DFT results

With r2SCAN+U+rVV10, we obtain for tetragonal manganese molybdate (MnMoO4) in I41/a a largest atom-resolved magnetic moment of 4.36 μB, a volume magnetization μ0M of 0.00 T and an energy gain of the FM state over the most stable alternative spin configuration of -3 meV per magnetic atom.
With r2SCAN meta-GGA, we obtain for Ca3Mn2CoSi3 in C2/m a net spin moment of 0.00 Bohr magnetons per atom.
With r2SCAN meta-GGA, we obtain for K2LiAlF6 in P4/mmm a formation energy per atom of -3.45 eV/atom.
Calculations on rhombohedral strontium chlorofluoride (SrClF) in R-3m with HSE06+D3 yield a formation energy per atom of -3.43 eV/atom.
Calculations on corundum-type thulium(III) sulfide with DFT (PBE) yield a G-modulus of 30 GPa and an E-modulus of 78 GPa.
With derived from the RPA on formation and cohesion (on PBEsol's orbitals), we obtain for rhombohedral Cu3HgS8 in R-3 a RPA formation energy per S atom of -0.17 eV.
Calculations on cubic manganese chromite (MnCr2O4) in Fd-3m (u: 8.0, double counting: following, kelvin: 600) with PBEsol+DMFT at 600 K with U = 8 eV, paramagnetic yield a DMFT-calculated electronic gap of the paramagnet of 3.5 eV, a maximum persistent local magnetic moment along one axis in the paramagnetic state (DMFT) of 4.8 μB and a maximum DMFT instantaneous local moment √⟨m_z²⟩ of 4.85 μB. Measurements on MnCr2O4 (Fd-3m) find a band gap of 2.5 eV (single crystal, 10 K, optical conductivity onset from reflectivity).
Calculations on NaRu2O4 in P-1 with r2SCAN+rVV10 yield a formation energy per atom of -1.28 eV/atom.